Calculated properties

Calculations on Cl$_6$CsTaTl (P3m1) with TPSS yield a DOS within ~0.2 eV of E$_F$ of 1.103 states/eV per atom.
With HSE06+D3(BJ), we obtain for Ga$_4$S$_2$Se$_3$Te (Pm) a DOS within ~0.2 eV of E$_F$ of 0.079 states/eV per atom.
With r2SCAN meta-GGA, we obtain for Mo$_3$W$_4$ (R-3m) (+2.4% biaxial strain in the (0001) plane, other dimensions held) a DOS within ~0.2 eV of E$_F$ of 0.469 states/eV per atom, an E(ε) − E(0) of 36.41 meV atom⁻¹ and a mean in-plane normal stress in the tension-positive convention of 14.53 GPa.
With DFT (PBEsol), we obtain for As$_2$Au$_4$Cd (R-3m) a DOS within ~0.2 eV of E$_F$ of 0.281 states/eV per atom.
Calculations on KPtH3 (P63/mmc) with r2SCAN meta-GGA (remark: doubtful) yield a DOS within ~0.2 eV of E$_F$ of 0.083 states/eV per atom.
Calculations on B$_2$Co$_3$Mo (P6/mmm) (on the lattice of NbCo3B2) with HSE12s (remark: doubtful) yield a DOS within ~0.2 eV of E$_F$ of 0.326 states/eV per atom.
With r2SCAN+rVV10, we obtain for BaHgSb$_2$ (P4/nmm) (remark: doubtful) a DOS within ~0.2 eV of E$_F$ of 0.179 states/eV per atom.
With WC, we obtain for Ta5Mn4Co (P4/mmm) a DOS within ~0.2 eV of E$_F$ of 0.415 states/eV per atom, a spin polarization near E$_F$ of 16.68 % and a largest atomic spin magnetic moment of 1.172 Bohr magnetons.
Calculations on InPd$_3$ (Pm-3m) with HSE06 hybrid DFT yield a DOS within ~0.2 eV of E$_F$ of 0.417 states/eV per atom and a Fermi velocity averaged over the Fermi surface of 6.505 10⁵ m/s.
With DFT (PBEsol), we obtain for gamma′-tetracobalt nitride (at 8 GPa) a DOS within ~0.2 eV of E$_F$ of 1.329 states/eV per atom, a spin polarization near E$_F$ of -76.58 % and a largest atomic spin magnetic moment of 1.883 Bohr magnetons. When Co4N (Pm-3m) is measured, the ordered moment is 1.48 μB (film, for Co, 300 K, XMCD).
With r2SCAN meta-GGA, we obtain for CaLa$_2$O$_6$Rh (R-3) (-2.25% biaxial strain in the (0001) plane, other dimensions held) (remark: doubtful: the average over energy may be far from the value at the Fermi level itself, and can even change the other way) a DOS within ~0.2 eV of E$_F$ of 0.476 states/eV per atom.
Calculations on C$_2$SiTa$_6$ (P-6) with DFT-LDA yield a DOS within ~0.2 eV of E$_F$ of 0.672 states/eV per atom.
With LAK, we obtain for C$_2$Hf$_3$ (P4/mbm) (remark: doubtful) a DOS within ~0.2 eV of E$_F$ of 0.568 states/eV per atom.
With r2SCAN meta-GGA, we obtain for Al$_3$GaLa$_2$Pd$_4$ (P-4m2) (-3.6% uniaxial strain along [001]) (remark: doubtful) a DOS within ~0.2 eV of E$_F$ of 0.551 states/eV per atom and an E(ε) − E(0) of 3.950 meV atom⁻¹.
With r2SCAN meta-GGA, we obtain for CuMgRuZn (Pmmm) (+3.6% biaxial strain in the (001) plane) a DOS within ~0.2 eV of E$_F$ of 0.460 states/eV per atom, a Fermi velocity averaged over the Fermi surface of 4.137 10⁵ m/s, an E(ε) − E(0) of 24.76 meV atom⁻¹ and a mean in-plane normal stress in the tension-positive convention of 7.355 GPa.
With TM, we obtain for B$_2$CaS$_6$Y (R-3) (at 1.5 GPa) a DOS within ~0.2 eV of E$_F$ of 0.709 states/eV per atom.